Computed values

ordered W0.75Mo0.25O3 [I4mm, tetragonal], -2% biaxial strain in the (001) plane
functional: PBEsol
lattice constant a: 7.374 Å
lattice constant c: 8.047 Å
density: 6.372 g/cm³
mean distance to the nearest neighbour: 1.807 Å
shortest distance from O to its first shell of neighbours: 1.722 Å
longest distance from O to its first shell of neighbours: 1.880 Å

rock-salt TiN [Fm-3m], at 10 GPa
functional: PBE
lattice constant a: 4.202 Å
density: 5.540 g/cm³
mean distance to the nearest neighbour: 2.101 Å
mean distance from the Ti site to its 6 nearest neighbours: 2.101 Å
experiment: TiN (Fm-3m) at ambient pressure: a = 4.23 Å; TiN (cubic (fcc), Fm-3m) at ambient pressure: density 5.4 g/cm³

intermetallic Fe2Pd7Cu19 [P4mm, tetragonal]
functional: PBE
lattice constant a: 3.727 Å
lattice constant c: 26.03 Å

PtNiGeSi [Pmn21, orthorhombic], -0.8% uniaxial strain along [001]
functional: PBEsol
lattice constant a: 3.506 Å
lattice constant b: 5.525 Å
lattice constant c: 5.801 Å
density: 10.47 g/cm³
mean distance to the nearest neighbour: 2.396 Å
shortest distance from Ge to its first shell of neighbours: 2.427 Å

CdSc2Te4 [I-4], -1.5% uniaxial strain along [001]
functional: r²SCAN
lattice constant a: 6.443 Å
lattice constant c: 12.57 Å
density: 4.534 g/cm³
mean distance to the nearest neighbour: 2.806 Å
shortest distance from Cd to its first shell of neighbours: 2.856 Å
longest distance from Cd to its first shell of neighbours: 2.856 Å

ordered Hf0.5Ti0.5O2 [Pmmm, orthorhombic], +1% biaxial strain in the (001) plane
functional: r²SCAN
lattice constant a: 3.129 Å
lattice constant b: 6.716 Å
lattice constant c: 6.660 Å
density: 6.890 g/cm³
mean distance to the nearest neighbour: 2.013 Å
shortest distance from Ti to its first shell of neighbours: 1.989 Å
experiment: unstrained Hf0.5Ti0.5O2 (Pbcn): density 7.21 g/cm³

In2Ga2NAs3 [Pm], -0.5% biaxial strain in the (100) plane
functional: PBEsol
lattice constant a: 6.552 Å
lattice constant b: 3.850 Å
lattice constant c: 6.865 Å
density: 5.830 g/cm³
mean distance to the nearest neighbour: 2.287 Å
shortest distance from In to its first shell of neighbours: 2.178 Å

CdB4Ge [Pmmm, orthorhombic]
functional: PBE
lattice constant a: 3.103 Å
lattice constant c: 5.400 Å
density: 5.785 g/cm³
mean distance to the nearest neighbour: 2.071 Å

TiMoS2Se2 [P-6m2, hexagonal]
functional: PBE+D3(BJ)
lattice constant a: 3.292 Å
lattice constant c: 12.04 Å
density: 5.375 g/cm³
mean distance to the nearest neighbour: 2.476 Å

trigonal Te
functional: PBE+D3(BJ)
lattice constant a: 4.315 Å
lattice constant c: 5.967 Å
density: 6.606 g/cm³
mean distance to the nearest neighbour: 2.916 Å
shortest distance from Te to another atom: 2.916 Å
experiment: a = 4.45 Å (hex), density 6.24 g/cm³ (hexagonal (trigonal symmetry), 298 K)

PdSeO4 [C2/c, monoclinic]
functional: PBEsol
lattice constant a: 7.814 Å
lattice constant b: 6.409 Å
lattice constant c: 7.666 Å
density: 4.366 g/cm³
mean distance to the nearest neighbour: 1.742 Å
β of the conventional cell: 98.79 °
experiment: a = 8.171, b = 5.286, c = 8.115 Å (single crystal, single-crystal X-ray diffraction, on the paper's own axes)

GeSnO3 [Amm2], at 2.5 GPa
functional: PBE
lattice constant a: 3.979 Å
lattice constant b: 5.785 Å
lattice constant c: 5.852 Å
density: 5.901 g/cm³
mean distance to the nearest neighbour: 1.976 Å
shortest distance from Sn to its first shell of neighbours: 2.003 Å